Simulation summary

BiSbP₂Te₆ in Cm, biaxially strained by -4.5% in the (100) plane, cell otherwise fixed by vdW-DF3-opt1 → N(E) within ~0.2 eV of E_F 0.124 states/eV per atom, ΔE vs. the undeformed cell 40.85 meV atom⁻¹, mean in-plane stress σ_∥ (positive = tensile) -5.286 GPa
PtNiAl₂ in I4̄m2 by SCAN → N(E) within ~0.2 eV of E_F 0.225 states/eV per atom, average electron speed at the Fermi level 8.193 10⁵ m/s
CaNi2AlGa in I-4m2 by DFT-PBEsol → N(E) within ~0.2 eV of E_F 0.583 states/eV per atom
TaAg₃ in Fm3̄m by DFT-r2SCAN → N(E) within ~0.2 eV of E_F 0.414 states/eV per atom, average electron speed at the Fermi level 4.647 10⁵ m/s, arithmetic mean of the Voigt and Reuss shear moduli 31.75 GPa, Hill-averaged Young's modulus 89.04 GPa, Poisson's ratio (Voigt–Reuss–Hill average) 0.402
HfTa₂Ge₂ in P4/mbm, uniaxial ε_[110] = +2%, ε_⊥ = 0 by DFT-PBEsol → N(E) within ~0.2 eV of E_F 0.291 states/eV per atom, ΔE vs. the undeformed cell 6.401 meV atom⁻¹, axial stress under uniaxial loading (tensile positive) 5.851 GPa
TaIr₂In in P4/mmm by DFT-HSE06 → N(E) within ~0.2 eV of E_F 0.462 states/eV per atom, average electron speed at the Fermi level 6.286 10⁵ m/s
V₆WFe in Amm2 by DFT-r2SCAN → N(E) within ~0.2 eV of E_F 1.066 states/eV per atom
ErPdAs₂ in P4/nmm, in the UPdAs₂ lattice by HISS → N(E) within ~0.2 eV of E_F 0.810 states/eV per atom, spin polarisation near the Fermi level -41.81 %, maximum local spin moment 2.486 μB
Ba₂IrZnSe₆ in Fm3̄m by DFT-r2SCAN → N(E) within ~0.2 eV of E_F 1.410 states/eV per atom, single-crystal elastic constant C11 77.66 GPa, single-crystal elastic constant C12 50.71 GPa, single-crystal elastic constant C44 -3.12 GPa
B2 TaRu in Pm3̄m by DFT-r2SCAN → N(E) within ~0.2 eV of E_F 1.517 states/eV per atom, average electron speed at the Fermi level 3.352 10⁵ m/s
FeCo₄Sn in C2/m by DFT-PBEsol → N(E) within ~0.2 eV of E_F 1.091 states/eV per atom, spin polarisation near the Fermi level -58.53 %, maximum local spin moment 2.359 μB
Ti₅Ru₃ in P4/mmm by DFT-HSE06 → N(E) within ~0.2 eV of E_F 0.512 states/eV per atom
Pt3CuSi6 in R-3m by SCAN+rVV10 → N(E) within ~0.2 eV of E_F 0.202 states/eV per atom
HfNi5As in P4/mmm by MS2 → N(E) within ~0.2 eV of E_F 0.485 states/eV per atom
Rh2CoSb in I4/mmm by vdW-DF2 → N(E) within ~0.2 eV of E_F 0.429 states/eV per atom, average electron speed at the Fermi level 4.519 10⁵ m/s, spin polarisation near the Fermi level -0.08 %, maximum local spin moment 1.505 μB, MAE (positive for easy axis) 0.133 meV atom⁻¹, E_MCA/V (easy axis positive) 1.498 MJ/m³ [experiment: ordered moment 2.24 μB (tetragonal D022 Heusler, single crystal, for Co, 10 K, single-crystal neutron diffraction)]
Ti₄TaAl₅ in P4/mmm by SCAN+rVV10 → N(E) within ~0.2 eV of E_F 0.703 states/eV per atom
Ag4CuIn in F-43m by PBEsol+SOC → N(E) within ~0.2 eV of E_F 0.338 states/eV per atom
WMn2Ge in P4/mmm by DFT-PBEsol → N(E) within ~0.2 eV of E_F 0.445 states/eV per atom, average electron speed at the Fermi level 3.445 10⁵ m/s
Ni₃Au₂AgBi₂ in Amm2 by BLYP → N(E) within ~0.2 eV of E_F 0.555 states/eV per atom
P in R3̄m, starting from the C2/m structure by PBEsol+D3(BJ) → N(E) within ~0.2 eV of E_F 0.146 states/eV per atom
Hf₂Ti₂IrCu in P4/mmm, -2.4% isotropic strain within the (001) plane by r2SCAN+SOC → N(E) within ~0.2 eV of E_F 0.432 states/eV per atom, ΔE vs. the undeformed cell 13.67 meV atom⁻¹, mean in-plane stress σ_∥ (positive = tensile) -5.517 GPa
MoW₂Se₃Te₃ in P3m1 by DFT (LDA) → N(E) within ~0.2 eV of E_F 0.380 states/eV per atom
Hf₄C₂AsS in P6̄m2, under uniaxial strain of +0.5% in the [0001] direction by DFT-PBEsol → N(E) within ~0.2 eV of E_F 0.324 states/eV per atom, ΔE vs. the undeformed cell 0.291 meV atom⁻¹, axial stress under uniaxial loading (tensile positive) 1.192 GPa
MnRhCoGe in F4̄3m, under uniaxial strain of -2% in the [111] direction by PBEsol+SOC → N(E) within ~0.2 eV of E_F 0.303 states/eV per atom, maximum local spin moment 3.314 μB, maximum on-site orbital magnetic moment (absolute value) 0.037 μB
Sc₂InTe in R3m by DFT-HSE06 → N(E) within ~0.2 eV of E_F 0.557 states/eV per atom, average electron speed at the Fermi level 3.569 10⁵ m/s
CdTiVO₄ in Cm by WC → N(E) within ~0.2 eV of E_F 0.359 states/eV per atom, spin polarisation near the Fermi level 41.98 %, maximum local spin moment 2.097 μB
NbNi₅ in C2/m by DFT-PBEsol → N(E) within ~0.2 eV of E_F 0.824 states/eV per atom, arithmetic mean of the Voigt and Reuss shear moduli 92.63 GPa, Hill-averaged Young's modulus 245.2 GPa, Poisson's ratio (Voigt–Reuss–Hill average) 0.324, aggregate compressional wave velocity V_P 6.152 km s⁻¹, transverse elastic wave velocity in the polycrystal 3.141 km s⁻¹
Ni₇Ge in P6̄m2 by HISS (remark: doubtful: the cell isn't fully relaxed) → N(E) within ~0.2 eV of E_F 0.232 states/eV per atom, spin polarisation near the Fermi level -21.49 %, maximum local spin moment 0.995 μB
Ca2RuBiO6 in C2/m by DFT-PBEsol → N(E) within ~0.2 eV of E_F 0.267 states/eV per atom, spin polarisation near the Fermi level -30.46 %, maximum local spin moment 1.801 μB
CaMg2Au2 in I4/mmm by vdW-DF3-opt2 → N(E) within ~0.2 eV of E_F 0.454 states/eV per atom
Ti₂S in P6₃/mmc by r2SCAN+SOC → N(E) within ~0.2 eV of E_F 0.692 states/eV per atom
Ta3MoC4 in Pm-3m by optB88-vdW → N(E) within ~0.2 eV of E_F 0.421 states/eV per atom